Simulation summary

MnFe6 [C2/m, #12] was studied in CHGNet 0.3.0 (machine-learned potential), where its volume equals 10.4 Å³ per atom.

Within MEAM (force field), TiNiAl2 [I4/mmm, #139] (remark: doubtful: it relaxed to a cell whose proportions differ from the given one's by over 8%) is found to have a volume of 15.0 Å³ per atom.

LiLaSb2 [P4/nmm] was studied in SevenNet-0 (machine-learned potential), where its volume equals 26.7 Å³ per atom.

Within r2SCAN, ordered Hf0.25Ti0.75O2 [Immm, #71] is found to have a volume of 10.9 Å³ per atom.

ordered Sc0.5Al0.5N [P-4m2, #115] was studied in PBE, where its volume equals 12.6 Å³ per atom.

iron [Fm-3m, #225] was studied in PET-OMat-S (machine-learned potential), where its volume equals 10.3 Å³ per atom. As measured, Fe (Im-3m) has a volume of 11.77 Å³/atom (300 K, diffraction).

Within PBEsol, TiGeSi [F222, #22] is found to have a volume of 14.6 Å³ per atom.

Within PBE+D3(BJ), ZrSeTe [P3m1, #156] is found to have a volume of 26.5 Å³ per atom.

Sr5Ta2Nb2O15 [P-3m1, #164] was studied in SevenNet-l3i5+D3(BJ) (machine-learned potential), where its volume equals 13.5 Å³ per atom.

Ru2FeSi [Fm-3m, #225] was studied in PBE, where its volume equals 12.9 Å³ per atom.

Within r2SCAN, wurtzite zinc sulfide is found to have a volume of 19.6 Å³ per atom. As measured, ZnS (P63mc) has a volume of 19.81 Å³/atom (diffraction).

Within PET-OMat-S (machine-learned potential), Hf4NiP [P4/mcc, #124] is found to have a volume of 17.9 Å³ per atom.

scandium phosphide [P63/mmc, #194] was studied in PBEsol, where its volume equals 18.4 Å³ per atom. As measured, ScP (Fm-3m) has a volume of 18.74 Å³/atom (diffraction).

CsSrBrCl2 [P4mm, #99] was studied in LAK, where its volume equals 38.7 Å³ per atom.

Within r2SCAN, NiRu3Al4 [Im-3m, #229] is found to have a volume of 12.9 Å³ per atom.

MnAu2 [I4/mmm, #139] was studied in PBEsol, where its volume equals 16.0 Å³ per atom.

Within PBE, SnGeSi [C2/m, #12] is found to have a volume of 26.5 Å³ per atom.

NbC [F-43m] was studied in SevenNet-l3i5 (machine-learned potential), where its volume equals 14.4 Å³ per atom. In the lab, NbC (Fm-3m) shows a volume of 11.16 Å³/atom (diffraction).

Within PBE, ordered Mg0.5Zn0.5HfO3 [R3, #146] is found to have a volume of 11.7 Å³ per atom.

Within PBE, yttrium antimonide [Immm, #71] is found to have a volume of 29.9 Å³ per atom. In the lab, YSb (Fm-3m) shows a volume of 29.28 Å³/atom (diffraction).

Within PBE, Y4Ti3NiO12 [P-1, #2] (remark: not the ground state) is found to have a volume of 11.6 Å³ per atom.

WAu3 [Fm-3m] was studied in EAM (force field), where its volume equals 17.4 Å³ per atom.

ordered CdS0.6Se0.4 [Cm, #8] was studied in Stillinger-Weber (force field), where its volume equals 25.9 Å³ per atom.

NaSrAs [P-62m] was studied in PBEsol, where its volume equals 26.5 Å³ per atom. When it is measured, the volume is 27.04 Å³/atom (diffraction).

Within PET-OMAD-S (machine-learned potential), HfTiNbN3 [C2, #5] is found to have a volume of 10.5 Å³ per atom.

Within PET-OMat-S (machine-learned potential), PdPt2Ni3Ge2Si [Pm, #6] is found to have a volume of 13.7 Å³ per atom.

Cu3Au-type VIr3 was studied in PET-MAD-S 1.6 (machine-learned potential), where its volume equals 13.9 Å³ per atom. As measured, VIr3 (Pm-3m) has a volume of 13.85 Å³/atom (diffraction).

In6Ga6P9SbAs2 [Pm] was studied in PET-OMat-S (machine-learned potential), where its volume equals 24.8 Å³ per atom.

Within PBE, ordered NiGe0.5Si0.5 [Pmn21, #31] is found to have a volume of 13.0 Å³ per atom.

Within PBE+D4, ordered ZnSe0.375S0.125Te0.5 [I-4m2, #119] is found to have a volume of 25.2 Å³ per atom.

Within PBEsol, orthorhombic platinum silicide [Pnma, #62] is found to have a volume of 14.9 Å³ per atom. In experiments on it, the volume is 14.79 Å³/atom (diffraction).

Within rigid-ion Morse (force field), Ba2TiSnO6 [Fm-3m, #225] is found to have a volume of 13.4 Å³ per atom.